At the DFT (r2SCAN) level, tetragonal Be1 F5 K3 [No. 140] shows a volume of 15.0 A^3/atom. Experiment gives Be1 F5 K3 (P4/ncc) a volume of 15.38 Å³/atom (diffraction). According to r²SCAN+rVV10, mixed-valence perovskite CsAuBr3 has a modulus of elasticity in shear of 8.9 GPa and an elastic modulus (E) of 23 GPa. At the DFT (r2SCAN) level, tetragonal Cr1 Pt2 Rh1 [No. 123] (remark: the magnetic order is undecided) shows a largest atom-resolved magnetic moment of 2.90 μ_B, a J$_{s}$ of 0.48 T, a magnitude of the spin polarisation P at the Fermi energy of 39 % and an energy of the lowest non-ferromagnetic order relative to the ferromagnetic state of 3 meV per magnetic atom. At the r²SCAN0 level, LaAlF6 [R-3m] shows a calculated minimum direct energy gap of 10.32 eV, a density of 5.12 g/cm³ and an energy above the lowest-energy combination of other phases of 39 meV per atom.